Computed values

* full-Heusler HfNi2Sn in Fm-3m: SevenNet-0 (machine-learned potential) mean atomic volume 15.4 Å³ per atom [observed: volume = 15.19 Å³/atom (diffraction)]
* CsAlH2 in Cmcm: PET-OMat-S+D3(BJ) (machine-learned potential) mean atomic volume 23.1 Å³ per atom
* tetragonal Lu₅ScIn₂O in I4mm: r2SCAN meta-GGA mean atomic volume 22.6 Å³ per atom
* cubic BaSrTiSnO₆ in F4̄3m: WC mean atomic volume 13.1 Å³ per atom
* monoclinic Sr₂GaSiN in P2₁/m: DFT (PBEsol) mean atomic volume 22.5 Å³ per atom
* monoclinic NiAl₂ in C2/m: EAM (force field) mean atomic volume 13.3 Å³ per atom
* monoclinic Ag₄Sb₃AsSe₄ in Pm: DFT (PBEsol) mean atomic volume 27.5 Å³ per atom
* wurtzite CdTe in P63mc: r2SCAN meta-GGA mean atomic volume 35.3 Å³ per atom [observed: CdTe (F-43m): volume = 34.01 Å³/atom (diffraction)]
* Sc8TaSbS4 in Amm2: r2SCAN meta-GGA mean atomic volume 20.7 Å³ per atom
* Pd2Ga2Al in P-3m1: optPBE-vdW mean atomic volume 16.7 Å³ per atom
* V6Mo5In in Immm: DFT (PBEsol) mean atomic volume 14.4 Å³ per atom
* Zr6N5 in C2/m: PET-MAD-S 1.6 (machine-learned potential) mean atomic volume 13.3 Å³ per atom